Simulation summary

HSE06, on the structure from r²SCAN, of the electrons alone, at long wavelengths gives Gd2Mo3O12 (C2/c) a Δn (HSE06) of 0.049 and a refractive index n (HSE06) of 1.970. Measurements on Gd2Mo3O12 (orthorhombic, Pba2) find a refractive index of 1.8762 (single crystal, at 457.9 nm, middle principal value).

HSE06, on the structure from r²SCAN, of the electrons alone, at long wavelengths predicts that zinc-blende AlSb has a Δn (HSE06) of 0.000 and a refractive index n (HSE06) of 3.163. In experiments on AlSb (F-43m), the refractive index is 3.2 (optical region).

HSE06, on the structure from r²SCAN, of the electrons alone, at long wavelengths predicts that perovskite CaHfO3 has a Δn (HSE06) of 0.014 and a refractive index n (HSE06) of 1.965.

HSE06, on the structure from r²SCAN, of the electrons alone, at long wavelengths predicts that Ba4BiAsO (I4mm) has a Δn (HSE06) of 0.082 and a refractive index n (HSE06) of 2.801.

HSE06, on the structure from r²SCAN+rVV10, of the electrons alone, at long wavelengths predicts that CdAlAsSe (Pmm2) has a Δn (HSE06) of 0.088 and a refractive index n (HSE06) of 2.702.

HSE06, on the structure from r²SCAN+rVV10, of the electrons alone, at long wavelengths predicts that SbS2 (C2/m, monoclinic) has a Δn (HSE06) of 0.908 and a refractive index n (HSE06) of 3.163.

HSE06, on the structure from r²SCAN+rVV10, of the electrons alone, at long wavelengths predicts that SiS (Cmc21, orthorhombic) has a Δn (HSE06) of 0.533 and a refractive index n (HSE06) of 2.447.

HSE06, on the structure from r²SCAN+rVV10, of the electrons alone, at long wavelengths predicts that KSc5Se8 (C2/m, monoclinic) has a Δn (HSE06) of 0.248 and a refractive index n (HSE06) of 2.557.

HSE06, on the structure from r²SCAN, of the electrons alone, at long wavelengths predicts that Ag2Al2SeS3 (C2, monoclinic) has a Δn (HSE06) of 0.076 and a refractive index n (HSE06) of 2.285.

HSE06, on the structure from r²SCAN, of the electrons alone, at long wavelengths predicts that monoclinic HfO2 (P21/c) has a Δn (HSE06) of 0.075 and a refractive index n (HSE06) of 2.065. Experiment gives HfO2 (monoclinic, P21/c) a refractive index of 2.01 (film, at 550 nm, spectroscopic ellipsometry).

HSE06, on the structure from r²SCAN, of the electrons alone, at long wavelengths gives Zn3Ta2O8 (C2/c, monoclinic) a Δn (HSE06) of 0.066 and a refractive index n (HSE06) of 1.965.

HSE06, on the structure from r²SCAN, of the electrons alone, at long wavelengths predicts that Ba3Sc2F12 (P4/mbm) has a Δn (HSE06) of 0.002 and a refractive index n (HSE06) of 1.540.